{"formula": "NO2", "sg": "R3m", "xc": "DD-RSH-CAM", "computed VBM–CBM gap [eV]": 4.49}
{"formula": "MnCu2Zn", "sg": "F-43m", "xc": "DFT (r2SCAN)", "computed VBM–CBM gap [eV]": 0.00}
{"formula": "NaSbSe2", "sg": "R-3m", "xc": "hybrid DFT (HSE06)", "computed VBM–CBM gap [eV]": 1.15, "expt.": "NaSbSe2 (Fm-3m): band gap 1.3 eV (298 K, approximate)"}
{"formula": "AgCa2YSe4", "sg": "I4/mmm", "xc": "hybrid DFT (HSE06)", "computed VBM–CBM gap [eV]": 1.55}
{"formula": "Re2Al", "sg": "I4/mmm", "xc": "DFT (r2SCAN)", "computed VBM–CBM gap [eV]": 0.00}
{"formula": "Sc(CN2)Cl", "sg": "Cmmm", "xc": "hybrid DFT (HSE06)", "computed VBM–CBM gap [eV]": 3.49}
{"formula": "BiF3", "sg": "Pnma", "xc": "hybrid DFT (HSE06)", "computed VBM–CBM gap [eV]": 6.78}
{"formula": "K2PdI6", "sg": "P4/mnc", "xc": "hybrid DFT (HSE06)", "computed VBM–CBM gap [eV]": 0.79}
{"formula": "BaSnS2", "sg": "P21/c", "xc": "DD-RSH-CAM with spin-orbit coupling", "computed VBM–CBM gap [eV]": 2.62, "expt.": "band gap 2.4 eV (monoclinic)"}
{"formula": "Na2LiAl(BO3)2", "sg": "P-3m1", "xc": "hybrid DFT (HSE06)", "computed VBM–CBM gap [eV]": 5.51}
{"formula": "Cr2V3Se6", "sg": "R3", "xc": "DFT (r2SCAN)", "computed VBM–CBM gap [eV]": 0.00}
{"formula": "RbAlMo2O8", "sg": "P-3m1", "xc": "DFT (PBEsol)", "computed VBM–CBM gap [eV]": 3.97}
{"formula": "ordered KBr0.5Cl0.5", "sg": "R3m", "xc": "HSEsol", "computed VBM–CBM gap [eV]": 5.47}
{"formula": "Y3GaO6", "sg": "Cmc21", "xc": "hybrid DFT (HSE06)", "computed VBM–CBM gap [eV]": 5.49, "expt.": "band gap 5.49 eV (powder, UV-visible absorption)"}
{"formula": "W3GeSi5", "sg": "I4mm", "xc": "DFT (r2SCAN)", "computed VBM–CBM gap [eV]": 0.00}
{"formula": "CaOs2B2", "sg": "Fdd2", "xc": "DFT (r2SCAN)", "computed VBM–CBM gap [eV]": 0.00}
{"formula": "RbVF4", "sg": "P4/mbm", "xc": "DFT (r2SCAN)", "computed VBM–CBM gap [eV]": 1.02}
{"formula": "Cs2TlSbCl6", "sg": "Fm-3m", "xc": "hybrid DFT (HSE06)", "computed VBM–CBM gap [eV]": 1.84}
{"formula": "Cs2H17", "sg": "P3", "xc": "evGW0", "computed VBM–CBM gap [eV]": 5.86}
{"formula": "KEuTi2O6", "sg": "P4/mmm", "xc": "DFT (r2SCAN)", "computed VBM–CBM gap [eV]": 0.00}
{"formula": "MgBe2Se3", "sg": "Cmc21", "xc": "DD-r²SCANH with spin-orbit coupling", "computed VBM–CBM gap [eV]": 4.93}
{"formula": "Na2ZnGeO4", "sg": "Pc", "xc": "hybrid DFT (HSE06)", "computed VBM–CBM gap [eV]": 4.56}
{"formula": "Tl3SbS3", "sg": "R3m", "xc": "r²SCAN+rVV10", "computed VBM–CBM gap [eV]": 1.59, "expt.": "band gap 1.48 eV (direct)"}
{"formula": "CsTl2GaF6", "sg": "P-1", "xc": "hybrid DFT (HSE06)", "computed VBM–CBM gap [eV]": 5.30}